In2AlBAs4 (Amm2) by B1WC => volume 22.4 Å³/atom
NaLiK2S2 (C2) by DFT (r2SCAN) => volume 25.7 Å³/atom
BaScAgSe3 (Cmcm) by hybrid DFT (HSE06) => volume 25.5 Å³/atom
Na2NiPd2Se4 (Fmmm) by r2SCAN+rVV10 => volume 21.6 Å³/atom
Sr2CuO3 (Immm), -1% biaxial strain in the (010) plane by PET-OMAD-S (machine-learned potential) => volume 14.0 Å³/atom; vs lab value: unstrained Sr2CuO3 (Immm): volume = 14.54 Å³/atom (diffraction)
Sc4HfZrIn2 (I4/mmm) by MACE-MPA-0 (machine-learned potential) => volume 23.0 Å³/atom
MgGa2Se4 (R-3m) by r2SCAN+D3(BJ) => volume 23.9 Å³/atom
LiRhPdZn (F-43m) by r2SCAN+rVV10 => volume 12.9 Å³/atom
BaMoF6 (R-3m) by r2SCAN+rVV10 => volume 14.6 Å³/atom
TaVIn (Imma) by MACE-MPA-0 (machine-learned potential) => volume 17.6 Å³/atom
In4AlP5 (Imm2) by mBEEF (remark: doubtful: the cell isn't fully relaxed) => volume 24.6 Å³/atom
Zr2HfIn3 (P4/mmm) by DFT (PBEsol) => volume 21.1 Å³/atom
Sr3GeO5 (P-43m), at 5 GPa by DFT (r2SCAN) => volume 15.9 Å³/atom
BVO4 (I41/amd) by PET-OMAD-S (machine-learned potential) => volume 7.9 Å³/atom
Nb2InC (R-3m) by DFT (r2SCAN) => volume 15.9 Å³/atom
La3YS6 (P3m1) by SCAN0 => volume 25.8 Å³/atom
Hf3TiC2N2 (Cmmm) by DFT (r2SCAN) => volume 11.6 Å³/atom
GaPbO3 (P-31m) by MACE-MPA-0 (machine-learned potential) => volume 17.4 Å³/atom
PdSe2 (Pa-3), +1.5% biaxial strain in the (001) plane by PET-OMAD-S (machine-learned potential) => volume 19.6 Å³/atom; vs lab value: unstrained PdSe2 (Pbca): volume = 21.20 Å³/atom (diffraction)
SrNiGe3 (I4mm) by DFT (r2SCAN) => volume 19.0 Å³/atom
RbKBaSrI6 (R3) by MS-PBEl => volume 55.4 Å³/atom
SrPbCl2I2 (P-1) by vdW-DF-C09 => volume 33.8 Å³/atom
Cd2Zn3O5 (Imm2) by SOGGA => volume 13.4 Å³/atom
K3Na6As2P (Immm) by hybrid DFT (HSE06) => volume 24.4 Å³/atom
Cu2SnTe3 (Imm2), -0.8% biaxial strain in the (001) plane by hybrid DFT (HSE06) => volume 28.8 Å³/atom
Na2TlNbO4 (I-42m) by DFT (LDA) => volume 15.5 Å³/atom
HgZn4S5 (I-4), -0.8% biaxial strain in the (001) plane by SevenNet-0 (machine-learned potential) => volume 21.3 Å³/atom
MgHfRuPt (F-43m) by PET-MAD-S 1.6 (machine-learned potential) => volume 16.1 Å³/atom
Mg4La (I4/m) by DFT (PBEsol) => volume 25.6 Å³/atom
LaBiAl2O6 (R3), +2% biaxial strain in the (0001) plane by DFT (PBEsol) => volume 11.2 Å³/atom
InCl (Cmcm) by DFT (r2SCAN) => volume 29.5 Å³/atom; vs lab value: InCl (P213): volume = 29.56 Å³/atom (diffraction)
Nb6AlIn2C3 (Cm) by PET-MAD-S 1.6 (machine-learned potential) => volume 15.3 Å³/atom